[mBJ] Ruddlesden-Popper Sr₂SnO₄ in I4/mmm, -0.8% biaxial strain in the (110) plane (remark: doubtful): directional harmonic mean hole mass ⟨1/m_h*⟩⁻¹ = 1.764 mₑ
[PW91] YPb₂TaO₆ in Amm2, +3% uniaxial strain along [010]: directional harmonic mean hole mass ⟨1/m_h*⟩⁻¹ = 0.753 mₑ, ΔE vs. the undeformed cell = 4.833 meV atom⁻¹, longitudinal stress in uniaxial tension (+) or compression (−) = 3.189 GPa
[r²SCAN] In2Ga2Al3As7 in I-4m2: directional harmonic mean hole mass ⟨1/m_h*⟩⁻¹ = 0.172 mₑ
[GGA-PBEsol] YSc₂InN₄ in R3̄m: directional harmonic mean hole mass ⟨1/m_h*⟩⁻¹ = 0.403 mₑ, VRH shear modulus G = 120.0 GPa, isotropic Young's modulus in the Voigt–Reuss–Hill (VRH) scheme = 297.8 GPa, elastic stiffness coefficient c11 = 370.9 GPa, elastic stiffness coefficient c12 = 109.0 GPa
[r²SCAN] InAlPAs in Pm, +1.5% uniaxial strain along [010]: directional harmonic mean hole mass ⟨1/m_h*⟩⁻¹ = 0.238 mₑ, ΔE vs. the undeformed cell = 1.717 meV atom⁻¹, longitudinal stress in uniaxial tension (+) or compression (−) = 1.509 GPa
[GGA-PBEsol] Al₂Ga₂SiO₈ in C2/m, -0.8% uniaxial strain along [100]: directional harmonic mean hole mass ⟨1/m_h*⟩⁻¹ = 3.193 mₑ, ΔE vs. the undeformed cell = 0.405 meV atom⁻¹, longitudinal stress in uniaxial tension (+) or compression (−) = -1.276 GPa
[mBJ] Tl6TeO6 in R-3: directional harmonic mean hole mass ⟨1/m_h*⟩⁻¹ = 1.064 mₑ
[LDA] MgZnCl4 in C2/m, +3.6% biaxial strain in the (100) plane (remark: doubtful): directional harmonic mean hole mass ⟨1/m_h*⟩⁻¹ = 1.115 mₑ
[TASK] cubic CsPbBr₃: directional harmonic mean hole mass ⟨1/m_h*⟩⁻¹ = 0.210 mₑ; vs observed: CsPbBr3 (Pnma): hole mass = 0.24 m_e (single crystal, angle-resolved photoelectron spectroscopy)
[GGA-PBE] Sr₂BiTaO₆ in Pmm2, at 8 GPa (remark: doubtful): directional harmonic mean hole mass ⟨1/m_h*⟩⁻¹ = 1.306 mₑ
[GGA-PBE] tetragonal YOCl in P4/nmm: directional harmonic mean hole mass ⟨1/m_h*⟩⁻¹ = 0.978 mₑ
[r2SCAN+D3(BJ)] Cd₄Zn₄S₇Se in P3m1: directional harmonic mean hole mass ⟨1/m_h*⟩⁻¹ = 0.470 mₑ
[GLLB-SC] PbSiCSe in R3m, at 2 GPa (remark: doubtful): directional harmonic mean hole mass ⟨1/m_h*⟩⁻¹ = 0.503 mₑ
[LDA] Rh2O3(II)-type In₂O₃, +1.5% biaxial strain in the (001) plane, other dimensions held (remark: doubtful): directional harmonic mean hole mass ⟨1/m_h*⟩⁻¹ = 2.425 mₑ
[LAK] SnSiO₄ in Cc (remark: doubtful): directional harmonic mean hole mass ⟨1/m_h*⟩⁻¹ = 3.769 mₑ
[r²SCAN] LaYLu₂O₆ in Pm, -2% uniaxial strain along [100] (remark: doubtful): directional harmonic mean hole mass ⟨1/m_h*⟩⁻¹ = 1.239 mₑ
[GGA-PBE] CdInAlO₄ in Imma (remark: doubtful): directional harmonic mean hole mass ⟨1/m_h*⟩⁻¹ = 1.411 mₑ
[rSCAN] AlNbO₄ in Cmmm: directional harmonic mean hole mass ⟨1/m_h*⟩⁻¹ = 1.679 mₑ
[RPBE] InAl₃As₄ in P4̄3m, +2.25% uniaxial strain along [001], other dimensions held: directional harmonic mean hole mass ⟨1/m_h*⟩⁻¹ = 0.176 mₑ
[PW91] ScAgF₄ in R3̄m (remark: doubtful): directional harmonic mean hole mass ⟨1/m_h*⟩⁻¹ = 5.046 mₑ
[GLLB-SC] PbGeSi4N8 in F-43m (remark: doubtful): directional harmonic mean hole mass ⟨1/m_h*⟩⁻¹ = 0.936 mₑ
[GGA-PBE] Tl₂ClBr in R3̄m (remark: doubtful): directional harmonic mean hole mass ⟨1/m_h*⟩⁻¹ = 0.388 mₑ
[GGA-PBEsol] Sn₃GeO₈ in C2/m: directional harmonic mean hole mass ⟨1/m_h*⟩⁻¹ = 1.438 mₑ
[rVV10] CdB₂ZrO₆ in R3̄: directional harmonic mean hole mass ⟨1/m_h*⟩⁻¹ = 1.237 mₑ